Formula; Symmetry; Case; Functional; Remark; Result; expt.
WTiMo2Te8; Pmm2; +1.5% uniaxial strain along [100], other dimensions held; optB88-vdW; -; computed electronic band gap 0.00 eV; -
ordered Hf0.5Zr0.5Ge0.5Si0.5O4; I-4, tetragonal; (001) biaxial strain, ε = -0.8%; PET-MAD-S 1.6+D3(BJ) (machine-learned potential); -; "energy relative to the unstrained structure 2.068 meV atom⁻¹; mean in-plane stress (negative in compression) -4.180 GPa"; -
VC; P-6m2; -; DFT (PBE); -; computed electronic band gap 0.00 eV; VC (NaCl type, Fm-3m): band gap 0 eV (a metal, no gap)
KCd4La; F-43m; -; PET-MAD-S 1.6 (machine-learned potential); -; average volume per atom 26.6 Å^3/atom; -
SrFeCO2; P4/mmm, tetragonal; -; DFT (PBE); -; "density of states within about 0.2 eV of the Fermi energy 0.348 states/eV per atom; DOS spin polarization near EF -0.75 %; highest spin moment of any atom 2.162 μB"; -
AgGaS2; R3m; -; DFT (PBE); -; computed smallest valence-to-conduction band gap at the same k-point 0.879 eV; AgGaS2 (I-42d): band gap 2.7 eV (300 K, thermal gap)
ordered Hf0.75Zr0.25SiS; I4mm, tetragonal; (100) biaxial strain, ε = +0.8%; DFT (PBE); -; mean in-plane stress (negative in compression) 2.177 GPa; -
K2PbHfO4; P-3m1, trigonal; -; r2SCAN meta-GGA; -; density of states within about 0.2 eV of the Fermi energy 0.736 states/eV per atom; -
Ag2CO3; P2_1/m, monoclinic; (100) biaxial strain, ε = +3%; HSE06@PBE; -; computed smallest valence-to-conduction band gap at the same k-point 2.533 eV; -
CdSnMgO3; Pmm2, orthorhombic; 12 GPa; HSEsol; -; computed smallest valence-to-conduction band gap at the same k-point 1.463 eV; -
rock salt InN; Fm-3m, cubic; -; DFT (PBE); -; "polycrystalline shear modulus in the Voigt-Reuss-Hill approximation 95.55 GPa; VRH-averaged elastic modulus E 239.2 GPa; C11 252.4 GPa; C12 114.6 GPa; C44 118.9 GPa"; -
Hf3SnTe8; P-3m1, trigonal; -; DFT (PBEsol); -; density of states within about 0.4 eV of the Fermi energy 0.352 states/eV per atom; -
Na2ZnSiO4; C222_1, orthorhombic; -; DFT (PBEsol); doubtful; hole effective mass (harmonic mean over directions) 3.735 m_e; -
In5AlAs6; P-4m2, tetragonal; 6 GPa; MS2; -; hole effective mass (harmonic mean over directions) 0.120 m_e; -
NiCo3Si8; Cmmm, orthorhombic; -; DFT (PBEsol); -; computed electronic band gap 0.00 eV; -
MoSe2; -; free-standing 2D crystal, uniaxially strained in-plane by +1%, normal to a shortest lattice vector; HSE06 hybrid DFT; -; valence band maximum below the vacuum level 5.72 eV; -
AuGaSn2O6; R3, rhombohedral; -; DFT (PBE); doubtful: it includes the strain energy of another functional's geometry; formation enthalpy -1.03 eV per atom; -
CsNiSO4; Pnma; -; PBE+U; -; formation enthalpy -1.69 eV per atom; -
HfRu2N3; P-3m1, trigonal; -; MACE-MPA-0 (machine-learned potential); doubtful: it relaxed to a cell whose proportions differ from the given one's by over 8%; formation enthalpy -0.22 eV per atom; -
W3SnS6Se2; Pm; -; optB88-vdW; -; formation enthalpy -0.59 eV per atom; -
Pb2FeTaO6; P4/mmm; -; PET-OMat-S (machine-learned potential); -; "C44 64.90 GPa; Poisson's ratio νH in the Hill approximation 0.289; longitudinal wave velocity of the polycrystalline aggregate 5.305 km s⁻¹; polycrystalline transverse sound velocity 2.892 km s⁻¹; θD from the mean sound velocity 406.3 K"; -
LaPt3B; P6/mmm, hexagonal; -; LDA+SOC; -; density of states within about 0.2 eV of the Fermi energy 0.437 states/eV per atom; -
TlBiSeTe; R3m, rhombohedral; (0001) biaxial strain, ε = -2%; r2SCAN meta-GGA; -; computed smallest valence-to-conduction band gap at the same k-point 0.687 eV; -
monoclinic ZrO2; -; -; HSE06@PBE; -; computed electronic band gap 5.58 eV; band gap 5.5 eV